{"formula": "cubic CdS", "sg": "F-43m, no. 216", "case": "Gd at the Cd position, 1/16 substitution", "experiment": "undoped CdS (sphalerite, F-43m): band gap 2.4 eV", "xc": "DFT (PBEsol)", "computed widest gap near the Fermi level [eV]": 1.136, "computed gap between filled and empty levels [eV]": 0.000}
{"formula": "MgB2S4", "sg": "I4/m, no. 87", "case": "neutral Mg vacancy, simulation box of 56 atoms", "xc": "r2SCAN+D3(BJ)-ATM", "computed widest gap near the Fermi level [eV]": 2.167, "computed gap between filled and empty levels [eV]": 0.000}
{"formula": "CaBi2SnO6", "sg": "R3", "case": "Ga substituting for Sn, 1 in 4", "xc": "hybrid DFT (HSE06)", "computed widest gap near the Fermi level [eV]": 3.721, "computed gap between filled and empty levels [eV]": 0.148, "net spin moment of the cell [μB]": 1, "largest spin moment on one atom [μB]": 0.191}
{"formula": "Hg5ZnS6", "sg": "P3m1, no. 156", "case": "neutral Hg self-interstitial, simulation box of 36 atoms", "xc": "r2SCANh+SOC", "computed widest gap near the Fermi level [eV]": 0.642, "computed gap between filled and empty levels [eV]": 0.642}
{"formula": "BaAu2O2", "sg": "I41/amd, no. 141", "case": "neutral Ba self-interstitial, simulation box of 30 atoms", "xc": "r2SCAN+D3(BJ)", "computed widest gap near the Fermi level [eV]": 1.252, "computed gap between filled and empty levels [eV]": 1.252}
{"formula": "H2CuFe2As2O10", "sg": "P-1, no. 2", "case": "Sn at the As position, 1/4 substitution", "xc": "hybrid DFT (HSE06)", "remark": "not the ground state; doubtful", "computed widest gap near the Fermi level [eV]": 1.165, "computed gap between filled and empty levels [eV]": 1.123, "net spin moment of the cell [μB]": 17, "largest spin moment on one atom [μB]": 4.254}
{"formula": "Sc5In3N8", "sg": "P4mm, no. 99", "xc": "r2SCAN50", "computed widest gap near the Fermi level [eV]": 3.907, "computed gap between filled and empty levels [eV]": 3.907}
{"formula": "ScSb3S6", "sg": "P21/m, no. 11", "case": "In at the Sc position, 1/4 substitution", "xc": "rVV10", "computed widest gap near the Fermi level [eV]": 0.484, "computed gap between filled and empty levels [eV]": 0.484}
{"formula": "LiCrBr4", "case": "2D form", "xc": "hybrid DFT (HSE06)", "computed widest gap near the Fermi level [eV]": 2.084, "computed gap between filled and empty levels [eV]": 2.084, "largest spin moment on one atom [μB]": 2.962}
{"formula": "Cs3As", "sg": "P63cm", "case": "neutral As vacancy, 24-atom cell", "xc": "r2SCAN+rVV10", "computed widest gap near the Fermi level [eV]": 0.217, "computed gap between filled and empty levels [eV]": 0.000}
{"formula": "Mg2ScNbO6", "sg": "R3", "xc": "TM", "computed widest gap near the Fermi level [eV]": 3.894, "computed gap between filled and empty levels [eV]": 3.894}
{"formula": "Ba5Nb4O15", "sg": "P-3m1, no. 164", "case": "Sc at the Nb position (3-fold site), 1/4 substitution", "experiment": "undoped Ba5Nb4O15 (P-3m1): band gap 3.59 eV (powder, UV-vis diffuse reflectance)", "xc": "hybrid DFT (HSE06)", "computed widest gap near the Fermi level [eV]": 1.520, "computed gap between filled and empty levels [eV]": 0.910, "net spin moment of the cell [μB]": 2, "largest spin moment on one atom [μB]": 0.644}
{"formula": "KAcSeTe", "sg": "R3m, no. 160", "case": "neutral Ac-on-K antisite, simulation box of 28 atoms", "xc": "DFT (r2SCAN)", "computed widest gap near the Fermi level [eV]": 2.114, "computed gap between filled and empty levels [eV]": 0.000}
{"formula": "Al3B2P3As2", "sg": "R3m, no. 160", "case": "neutral Al vacancy (next to 4 P), simulation box of 70 atoms", "xc": "hybrid DFT (HSE06)", "remark": "doubtful", "computed widest gap near the Fermi level [eV]": 1.072, "net spin moment of the cell [μB]": 0.500, "largest spin moment on one atom [μB]": 0.087}
{"formula": "Ba2In2O5", "sg": "C2/c, no. 15", "case": "Pb at the In position, 1/8 substitution", "experiment": "Ba2In2O5 (Ima2): optical gap 2.94 eV (at an unstated temperature, by diffuse reflectance spectroscopy, on a polycrystal)", "xc": "hybrid DFT (HSE06)", "computed widest gap near the Fermi level [eV]": 0.645, "computed gap between filled and empty levels [eV]": 0.000}
{"formula": "BSe", "case": "Al at the B position in a sheet, 1/32 substitution", "xc": "hybrid DFT (HSE06)", "computed widest gap near the Fermi level [eV]": 3.404, "computed gap between filled and empty levels [eV]": 3.404}
{"formula": "TiGeO4", "sg": "Pmmm", "case": "N substituting for O (next to 1 Ge and 2 Ti), 1 in 24", "xc": "hybrid DFT (HSE06)", "computed widest gap near the Fermi level [eV]": 2.614, "computed gap between filled and empty levels [eV]": 2.614, "net spin moment of the cell [μB]": 1, "largest spin moment on one atom [μB]": 0.690}
{"formula": "YZn3N3", "sg": "P63/mmc", "case": "P substituting for N (6-fold site), 1 in 18", "xc": "hybrid DFT (HSE06)", "computed widest gap near the Fermi level [eV]": 1.708, "computed gap between filled and empty levels [eV]": 1.708}
{"formula": "MgHgZn3Te5", "sg": "Cm, no. 8", "xc": "r2SCAN+D4", "computed widest gap near the Fermi level [eV]": 0.959, "computed gap between filled and empty levels [eV]": 0.959}
{"formula": "LaOH", "sg": "R-3m, no. 166", "case": "Cl at the O position, 1/8 substitution", "xc": "M06-SX", "computed widest gap near the Fermi level [eV]": 2.829, "computed gap between filled and empty levels [eV]": 0.837, "net spin moment of the cell [μB]": 1, "largest spin moment on one atom [μB]": 0.089}
{"formula": "Rb2TeO4", "sg": "I4/mmm", "case": "neutral F interstitial, 35-atom cell", "xc": "hybrid DFT (HSE06)", "computed widest gap near the Fermi level [eV]": 2.499, "computed gap between filled and empty levels [eV]": 0.182, "net spin moment of the cell [μB]": 1, "largest spin moment on one atom [μB]": 0.204}
{"formula": "dugganite-type Pb3Mn3P2TeO14", "case": "N at the P position, 1/4 substitution", "xc": "DD-r2SCANH", "remark": "not the ground state", "computed widest gap near the Fermi level [eV]": 4.806, "computed gap between filled and empty levels [eV]": 4.806, "net spin moment of the cell [μB]": 30, "largest spin moment on one atom [μB]": 4.324}
{"formula": "AgAlS2", "sg": "P3m1, no. 156", "case": "Te at the Al position, 25% Te substitution", "experiment": "undoped AgAlS2 (chalcopyrite, I-42d): band gap 3.13 eV", "xc": "hybrid DFT (HSE06)", "computed widest gap near the Fermi level [eV]": 0.733, "computed gap between filled and empty levels [eV]": 0.000}
{"formula": "Ti3Si5C8", "sg": "Cm, no. 8", "xc": "DFT (r2SCAN)", "computed widest gap near the Fermi level [eV]": 1.460, "computed gap between filled and empty levels [eV]": 1.460}
{"formula": "Ga3Al2P2As3", "sg": "Cm, no. 8", "case": "neutral As vacancy (next to 3 Al and 1 Ga), simulation box of 30 atoms", "xc": "hybrid DFT (HSE06)", "remark": "doubtful: a hybrid seldom loses a moment, so this one has probably kept a false state from its start", "computed widest gap near the Fermi level [eV]": 1.136, "computed gap between filled and empty levels [eV]": 0.000, "net spin moment of the cell [μB]": 0.000, "largest spin moment on one atom [μB]": 0.000}
{"formula": "Al7P2As5", "sg": "I-4m2", "case": "Zn substituting for Al (site 2 of 4), 1 in 14", "xc": "r2SCAN+D3(BJ)-ATM+SOC", "computed widest gap near the Fermi level [eV]": 1.499, "computed gap between filled and empty levels [eV]": 0.000}
{"formula": "chalcopyrite CdSiAs2", "experiment": "band gap 1.6 eV (chalcopyrite, 298 K)", "xc": "hybrid DFT (HSE06)", "computed widest gap near the Fermi level [eV]": 1.479, "computed gap between filled and empty levels [eV]": 1.479}
{"formula": "In3Ga5P8", "sg": "Cm, no. 8", "xc": "DD-r2SCANH", "computed widest gap near the Fermi level [eV]": 1.794, "computed gap between filled and empty levels [eV]": 1.794}
{"formula": "SiGe", "sg": "P-4m2", "case": "neutral Si vacancy (site 1 of 2), 64-atom cell", "experiment": "Si0.5Ge0.5 (alloy, amorphous): optical gap 1.45 eV (film, hydrogenated a-Si,Ge:H, about 50 at.% Ge, glow discharge, Tauc plot)", "xc": "hybrid DFT (HSE06)", "computed widest gap near the Fermi level [eV]": 0.264}
{"formula": "Zr2SnPtSe8", "sg": "P3m1", "xc": "r2SCAN+D3(BJ)", "computed widest gap near the Fermi level [eV]": 0.266, "computed gap between filled and empty levels [eV]": 0.266}
{"formula": "beta-TaNO", "sg": "P21/c, no. 14", "case": "Lu at the Ta position, 12.5% Lu substitution", "experiment": "undoped TaNO (P21/c): band gap 2.5 eV", "xc": "vdW-DF-C09", "computed widest gap near the Fermi level [eV]": 1.869, "computed gap between filled and empty levels [eV]": 0.000}
{"formula": "post-perovskite MgGeO3", "experiment": "MgGeO3 (Pbca): optical gap 5.68 eV (polycrystal, 295 K, diffuse reflectance)", "xc": "HSE12s", "computed widest gap near the Fermi level [eV]": 5.504, "computed gap between filled and empty levels [eV]": 5.504}